DFT results

Ti3Mo (Immm) | r²SCAN | lowest zone-center optical phonon frequency (negative if imaginary) 90.36 cm^-1
Sc2RuNi (P4/mmm, #123), under an applied pressure of 10 GPa | PBEsol | lowest zone-center optical phonon frequency (negative if imaginary) 158.2 cm^-1
Ag2InGaSe2Te2 (C2, #5) | PET-MAD-S 1.6 (machine-learned potential) | lowest zone-center optical phonon frequency (negative if imaginary) 25.45 cm^-1
Ag2AlBS4 (I-4, #82) | PBEsol | incompressibility 88 GPa
Ga2AlNAs2 (I-4m2, #119), under an applied pressure of 2.5 GPa | r²SCAN | calculated lowest direct band-gap energy E_dir 0.411 eV
Hf4SnPbAs6 (I-42m, #121), biaxial ε∥ = -0.8%, (100) plane | HSE06 (remark: doubtful) | electronic DOS in a window of about ±0.4 eV centered on the Fermi energy 0.342 states/eV per atom
NbNi2Zn3 (P4/mmm, #123) | r²SCAN | electronic DOS in a window of about ±0.2 eV centered on the Fermi energy 0.482 states/eV per atom | Drude plasma energy ħω_p averaged over directions 5.207 eV | ωp (basal plane) 5.468 eV | ωp ∥ c 4.644 eV | ⟨ρλ⟩ (orientational average) 10.27 10⁻¹⁶ Ω m² | ρ0λ within the basal plane 8.997 10⁻¹⁶ Ω m²
Ti2MoCu6 (P6/mmm) | PBEsol | mean atomic volume 12.6 Å³/atom
Ag4CuAl5 (P-6m2, #187) | PBEsol | mean atomic volume 15.6 Å³/atom
β-BeO | PBEsol | mean atomic volume 7.1 Å³/atom [lab value: volume 6.97 Å³/atom (diffraction)]
Ti6InPb (Pm-3, #200) | N12 | electronic DOS in a window of about ±0.2 eV centered on the Fermi energy 1.568 states/eV per atom
CuAgGa2Br8 (C2, #5) | PBEsol (remark: without LO-TO splitting) | maximum zone-center phonon frequency (no LO-TO splitting) 272 cm^-1